DFT results

Formula	Symmetry	Case	expt.	Functional	Remark	Calculated band gap [eV]
AlIr₂Ti	Fm3̄m	-	-	mBEEF	-	0.00
Zr5Ru3	P4/mmm	on the lattice of Ti5Ru3	-	HSE06 hybrid DFT	-	0.00
ordered Ge₀.₅Si₂.₅N₄	F4̄3m	+0.8% uniaxial strain along [111]	-	HSE06 hybrid DFT	-	4.80
zincblende gallium nitride	-	-2.4% biaxial strain in the (001) plane, other dimensions held	unstrained GaN (zinc blende, F-43m): band gap 3.28 eV (direct)	r²SCANh	-	3.15
Mg4ZnS3Se2	R3m	+1% biaxial strain in the (0001) plane, other dimensions held	-	LDA+U	-	2.37
GeO₈P₂Sr	C2/m	-0.5% uniaxial strain along [010]	-	DFT-LDA	-	4.32
InPd₂Ti	P4/mmm	-	-	HSE06 hybrid DFT	-	0.00
SSb₂SeTe	P2₁/m	+3% biaxial strain in the (010) plane	-	HSE06+D3(BJ)	-	0.38
CdCu₂Mg₂	I4/mmm	-	-	r2SCAN meta-GGA	-	0.00
tungsten dinitride	Fd3̄m	+3.6% biaxial strain in the (001) plane, other dimensions held	-	HSE06 hybrid DFT	-	1.09
Pd₃Zn	I4/mmm	-	-	HSE12s	-	0.00
MgN₂SrZn	I4mm	-	-	LAK	-	0.49
MgO₃Zn₂	P4̄m2	-	MgO3Zn2 (alloy, P63mc): band gap 3.99 eV (film, optical transmission)	HISS+SOC	-	3.87
CuVZr	Imma	on the lattice of ZrVIr	-	HSE06 hybrid DFT	-	0.00
HfN₄VZr₂	Pmmm	-	-	PBEsol+SOC	doubtful	0.00
Cl₂H₅N	Imm2	-	-	HSE06+D3	-	6.80